{"formula": "SnSr2GeF8", "sg": "P4mm, tetragonal", "xc": "optB86b-vdW", "computed energy gap [eV]": 3.8}
{"formula": "Sn3SiO8", "sg": "C2/m", "case": "on the lattice of Ge3SiO8", "xc": "HSE06", "computed energy gap [eV]": 5.3}
{"formula": "HfTa3Si4", "sg": "Pmmm", "case": "at 10 GPa", "xc": "r2SCAN", "computed energy gap [eV]": 0.0}
{"formula": "MoW2O9", "sg": "P-3m1, trigonal", "case": "uniaxial strain ε = +1.5% along [0001]", "xc": "HSE06@PBE", "computed energy gap [eV]": 1.9}
{"formula": "CoPd", "sg": "P-3m1, trigonal", "case": "under biaxial strain of -3% in the (0001) plane, other dimensions fixed", "measured": "unstrained Pd0.5Co0.5 (alloy): band gap = 0 eV (metallic, no gap)", "xc": "PBE", "remark": "not the ground state", "computed energy gap [eV]": 0.0}
{"formula": "Zn2MgO3", "sg": "Cmc21, orthorhombic", "case": "Cmc21 chemical order, 44% hetero-pairs", "measured": "Zn2MgO3 (alloy, P63mc): band gap = 3.99 eV (film, optical transmission)", "xc": "PBE0@PBE", "computed energy gap [eV]": 3.9}
{"formula": "WHfO5", "sg": "Pm, monoclinic", "case": "uniaxial strain ε = +1.2% along [001]", "xc": "PBEsol", "computed energy gap [eV]": 0.6}
{"formula": "NbMo2CN2", "sg": "Pm, monoclinic", "case": "-3.6% isotropic strain within the (001) plane", "xc": "PBEsol", "computed energy gap [eV]": 0.0}